When Al2NP [P-6m2] is calculated with MACE-MPA-0+D3(BJ) (machine-learned potential), the minimum optical phonon frequency ω_min at the Γ point (imaginary modes negative) is -300.7 cm⁻¹.
When In2AsSb [P-4m2] is calculated with PBE+D4 (remark: without LO-TO splitting), the top zone-centre optical mode is 198 cm⁻¹.
We ran r²SCAN on BaNb3O6 [R3m] and found that its cell volume per atom is 12.4 Å3/atom. Experiment gives it a volume of 13.19 Å³/atom (diffraction).
When CuZnO2 [P-6m2] is calculated with r²SCAN (remark: doubtful), the net spin moment is 0.25 μ_B/atom.